Within RPBE, a (100)-oriented Ir2NiSi6 surface in Immm, #71 (3.9 Å thick film) (remark: doubtful: it includes the strain energy of another functional's geometry) is found to have a specific surface energy of 1.30 J m-2.
Within DFT-LDA, ordered In0.75Al0.25P in R3m, #160 is found to have a computed largest Eg near the Fermi energy of 0.858 eV and a computed gap between the highest occupied and lowest unoccupied levels of 0.858 eV. As measured, In0.75Al0.25P (alloy, P63mc) has a band gap of 2.05 eV (nanostructure, 300 K, cathodoluminescence).
Within PBE+D3(BJ), HfSnS2Se2 in P2/m, #10 is found to have a volume per atom of 23.6 Å3/atom.
Within DFT (r2SCAN), ordered MgW0.5Mo0.5O4 in C2, #5 (remark: doubtful) is found to have a hole effective mass (harmonic mean over directions) of 1.473 m0.
Within DFT (PBE), TiSi in Cmmm is found to have a volume per atom of 14.6 Å3/atom.
ZnSnAsSb in R3m, #160 was studied in DFT (PBEsol) (remark: doubtful), where its near-Fermi-level density of states (DOS, window half-width ≈ 0.2 eV) equals 0.056 states/eV per atom.
a (100)-oriented IrNiGe2 surface in Pmn21, #31 (3.6 Å thick film) was studied in revPBE (remark: doubtful: it includes the strain energy of another functional's geometry), where its specific surface energy equals 1.20 J m-2.
An As atom occupying a S lattice site (site 2 of 3) in ordered Sr0.2Ca0.8S in R-3m, #166 (sublattice concentration 1/15) was studied in revPBE, where its computed largest Eg near the Fermi energy equals 1.778 eV and its computed gap between the highest occupied and lowest unoccupied levels equals 0.000 eV.
Within DFT (r2SCAN), a (11-20)-oriented PbZnS2 surface in R3m, #160 (5.8 Å thick film) is found to have an electron affinity of 3.49 eV.
Within DFT (PBE), a Zn atom occupying a Ni lattice site in Co2NiSi6 in P-3m1, #164 (sublattice concentration 1/4) (remark: doubtful: it includes the strain energy of another functional's geometry) is found to have a substitution energy of 2.69 eV.
Within DFT (r2SCAN), an Al atom occupying a Sn lattice site in ordered Sn0.375Si0.125Ge0.5 in P-43m, #215 (sublattice concentration 1/12) is found to have a substitution energy of -0.02 eV.
Within PBE+D3(BJ), As substituting for Se in Sn3S5Se in P3m1 (1 in 4) (remark: doubtful) is found to have a substitution energy of 1.53 eV.